Calculated properties

AuTiHf (space group P4/nmm) by r2SCAN => volume 18.6 Å³/atom
Sn₂NaKBr₆ (space group R3) by r2SCAN => volume 36.9 Å³/atom
InCu₂LaO₄ (space group P3̄m1), -1.5% (0001) biaxial strain by AM05 => volume 15.7 Å³/atom
ZrHfN₂Se (space group C2/m) by PET-OMat-S (machine-learned potential) => volume 15.3 Å³/atom
AlBN₂ (space group Cm), +1% (010) biaxial strain by r2SCAN+rVV10 => volume 8.8 Å³/atom
NbHfC (space group R3m) by r2SCAN => volume 15.2 Å³/atom
NiPtCoW (space group P1̄) by r2SCAN => volume 12.8 Å³/atom
Ni₂CuMo (space group I4̄m2) by AM05 => volume 11.7 Å³/atom
RbF₂ (space group I4/mmm) by PET-OMat-S (machine-learned potential) => volume 20.8 Å³/atom
GeBi₂Se₄ (space group R3̄m) by r2SCAN+rVV10 => volume 27.0 Å³/atom
Y₆C₃Se₂S (space group C2/m), at 1.5 GPa by r2SCAN+SOC => volume 19.6 Å³/atom
CuMo (space group P6₃/mmc) by HSE06 => volume 15.0 Å³/atom
Sc₂Br₄ICl (space group Cm) by PET-OMat-S+D3(BJ) (machine-learned potential) => volume 31.0 Å³/atom
GeSi5 (space group P3m1), at 0.5 GPa by Tersoff (force field) => volume 20.3 Å³/atom
TaTiRu3Co3 (space group P4mm) by HSE06 => volume 12.7 Å³/atom
Sc₃YO₆ (space group R3̄) by LDA => volume 12.6 Å³/atom
La2Sc3P4As (space group Imm2) by MS0 => volume 23.0 Å³/atom
Co4CuAgAl2 (space group Cmmm) by WC => volume 12.2 Å³/atom
BiCa₄Te₂Br (space group I4/mmm), at 1.5 GPa by MACE-MPA-0 (machine-learned potential) => volume 31.4 Å³/atom
VTaC2 (space group R-3m) by r2SCAN-L => volume 10.2 Å³/atom
ZnCd₆S₂Se₅ (space group R3m) by PBEsol => volume 26.3 Å³/atom
KZn2BO3Cl2 (space group R32), -0.75% biaxial strain in the (0001) plane by HSE06 => volume 21.0 Å³/atom
TiHf₄Sc (space group Amm2) by r2SCAN => volume 21.7 Å³/atom
Ag₂B (space group Pnnm) by r2SCAN (remark: doubtful: it relaxed to a cell whose proportions differ from the given one's by over 8%) => volume 15.2 Å³/atom
Al₄InP₃Sb₂ (space group R3m) by PBEsol => volume 24.7 Å³/atom
GaSF (space group R3m) by HSE06+D3 => volume 19.4 Å³/atom
AlIn₂NAs₂ (space group I4̄m2) by HISS => volume 21.3 Å³/atom
GaAgZr₄ (space group I422), -1.6% strain applied along the [100] axis by HISS => volume 20.8 Å³/atom
Ga₄CO₄ (space group I4̄) by SCAN+rVV10 => volume 12.9 Å³/atom
half-Heusler ZrPdGe (space group F-43m) by PET-OMAD-S (machine-learned potential) => volume 18.8 Å³/atom
Ruddlesden-Popper TiSr₂O₄ (space group I4/mmm), +1% (110) biaxial strain by HSE06 => volume 13.7 Å³/atom; vs measured: unstrained TiSr2O4 (I4/mmm): volume = 13.58 Å³/atom (diffraction)
MgZn3SSe3 (space group Cm) by HSE06 => volume 23.1 Å³/atom